Calculated properties

Q: What does DFT-HSE06 give for CaCs2H4 (I4/mmm)?
A: The calculated VBM–CBM gap is 4.09 eV.

Task: estimate the DFT-HSE06 result for Bi6La3SbAs2 (C2/m) (ε_biax = +0.5% in the (010) plane).
Answer: calculated VBM–CBM gap 0.00 eV

Q: What does DFT-HSE06 give for MoCa3O6 (R3)?
A: The calculated VBM–CBM gap is 4.12 eV.

Q: What does DFT-r2SCAN give for ordered In0.8Al0.2P0.2As0.8 (R3m) (under uniaxial strain of -3% in the [11-20] direction, other dimensions fixed)?
A: The calculated VBM–CBM gap is 0.59 eV.

Task: estimate the HISS result for N (C2/c) (at 6 GPa).
Answer: calculated VBM–CBM gap 9.76 eV
When N2 (Pa-3) is measured, the optical gap is 8.5 eV (film, 6 K, VUV absorption).

Q: What does evGW0@r²SCAN give for Ba2NF (R-3m) (at 8 GPa)?
A: The calculated VBM–CBM gap is 1.63 eV.

Q: What does HISS+SOC give for ordered AuGe0.5Si0.5S2 (Fmm2)?
A: The calculated VBM–CBM gap is 2.13 eV.

Q: What does DFT-HSE06 give for chalcopyrite MgGeAs2?
A: The calculated VBM–CBM gap is 1.50 eV.

Q: What does DFT-PBEsol give for Sn2GaCuO6 (R3) (lattice parameters set to CuAlSn2O6 values)?
A: The calculated VBM–CBM gap is 0.00 eV.

Task: estimate the PBEsol+DMFT result for SnCoCu2S4 (I-42m) (remark: not the ground state).
Answer: calculated VBM–CBM gap 0.73 eV

Q: What does DFT-HSE06 give for Ru2IrNi2Al5 (P4mm) (+3% uniaxial strain along [100], other dimensions held)?
A: The calculated VBM–CBM gap is 0.00 eV.

Task: estimate the DFT-HSE06 result for Sc2Te (I4/mmm).
Answer: calculated VBM–CBM gap 0.00 eV

Q: What does GFN1-xTB (tight binding) give for CSi7 (R3)?
A: The calculated VBM–CBM gap is 0.00 eV.

Q: What does r²SCAN+D4 give for AlAgS2 (Pna21)?
A: The calculated VBM–CBM gap is 2.71 eV.
As measured, AlAgS2 (chalcopyrite, I-42d) has a band gap of 3.13 eV.

Task: estimate the DFT-HSE06 result for BAl4As4Sb (Imm2).
Answer: calculated VBM–CBM gap 1.06 eV

Q: What does SCAN+rVV10 give for AlGaScN3 (Imm2) (under uniaxial strain of -1.5% in the [010] direction)?
A: The calculated VBM–CBM gap is 2.04 eV.